DFT results

InCuCs₂Cl₆ (space group I4/mmm) by r2SCAN+rVV10 => magnetic moment per atom 0.00 Bohr magnetons per atom
MnMg₂PCl₃ (space group P3m1) by r2SCAN+rVV10 => ρ 2.75 g/cm³, energy above the lowest-energy combination of other phases 47 meV atom⁻¹, cohesive energy (E_coh) 3.70 eV atom⁻¹
primitive tetragonal Rh₄LuB₄ by r2SCAN meta-GGA => ρ 10.14 g/cm³, cohesive energy (E_coh) 6.27 eV atom⁻¹, DOS at E_F 0.44 per eV per atom
K₂CoVO₅H (space group P2₁) by r2SCAN+U => ρ 2.82 g/cm³
Cs4CaSb2 (space group R-3m) by DFT (PBE) => volume per atom 63.1 Å3/atom
RuMg₂Gd₂ (space group I4/mmm) by r2SCAN meta-GGA => ρ 6.37 g/cm³, energy above the lowest-energy combination of other phases 2 meV atom⁻¹, cohesive energy (E_coh) 3.74 eV atom⁻¹, DOS at E_F 0.58 per eV per atom
FeAsO4 (space group Cmcm) by r2SCANh => magnetic moment per atom 0.00 Bohr magnetons per atom
TbCuSi (space group P63/mmc) by r2SCAN meta-GGA (remark: 4f levels left out) => calculated band gap 0.00 eV
PbPt₉ (space group I4/mmm) by r2SCAN meta-GGA => volume per atom 16.0 Å3/atom
MnZnSe₂ (space group Pna2₁) by r2SCAN+rVV10 => maximum altermagnetic spin splitting 0.11 eV, average altermagnetic (AM) splitting of opposite-spin bands 0.012 eV, stabilization energy of the best altermagnetic state over the best non-altermagnetic state 17.4 meV per magnetic atom
GdPd2Au2 (space group Cmmm) by r2SCAN meta-GGA => magnetic moment per atom 0.00 Bohr magnetons per atom
portlandite slaked lime by an optimally tuned hybrid => calculated band gap 8.20 eV
V₂Sr₇H₂O₉ (space group Immm) by r2SCAN meta-GGA => magnetic moment per atom 0.00 Bohr magnetons per atom
VPdRb₂Br₆ (space group P4/mmm) by r2SCAN meta-GGA => formation enthalpy -1.29 eV atom⁻¹
Cu₂LiCsSe₃ (space group P4₂/mmc) by r2SCAN meta-GGA => volume per atom 23.5 Å3/atom
ZnReSc (space group R3m) by r2SCAN meta-GGA => G 53 GPa, E 141 GPa
Sn₂BaP₂ (space group P6₃/mmc), no spin by r2SCAN meta-GGA => volume per atom 27.7 Å3/atom
CuRbS (space group P4₂/m) by r2SCAN meta-GGA => formation enthalpy -0.75 eV atom⁻¹
NiTi₅Sb₃ (space group P6₃/mcm) by r2SCAN meta-GGA => ρ 7.06 g/cm³, energy above the lowest-energy combination of other phases 4 meV atom⁻¹, cohesive energy (E_coh) 4.54 eV atom⁻¹, DOS at E_F 0.65 per eV per atom
Cu₃KS₂ (space group P3̄m1) by HSE06 hybrid DFT => calculated band gap 2.35 eV; vs experiment: Cu3KS2 (C2/m): band gap = 1.46 eV (powder, UV-vis absorption)
phosphorus pentaiodide (PI₅) (space group P6₃/mmc) by HSE06+D3 => calculated band gap 0.00 eV
Cr₁₂LaB₆ (space group R3̄m), double counting: fixed, kelvin: 600 by PBEsol+DMFT at 600 K with a fixed double counting, paramagnetic => DMFT gap in the paramagnetic phase 0.0 eV, DMFT quasiparticle mass enhancement m*/m_b 1.3, γ_DMFT per f.u. 42.6 mJ/(mol K²), maximum persistent local magnetic moment along one axis in the paramagnetic state (DMFT) 0.4 Bohr magnetons, largest equal-time local moment ⟨m_z²⟩^(1/2) from dynamical mean-field theory (DMFT) 2.00 Bohr magnetons
Sr2FeWO6 (space group P21/c) by DFT (PBE) => maximum on-site magnetic moment 3.48 Bohr magnetons, saturation magnetisation μ_0M_s 0.37 T, magnitude of the spin polarisation of the Fermi-level density of states 100 %, energy advantage of parallel spin alignment over the best alternative arrangement 71 meV per magnetic atom; vs experiment: ordered moment = 3.86 μB (for Fe, 10 K, neutron powder diffraction)
Ga₈IrNp₂ (space group P4/mmm) by r2SCAN meta-GGA => formation enthalpy -0.52 eV atom⁻¹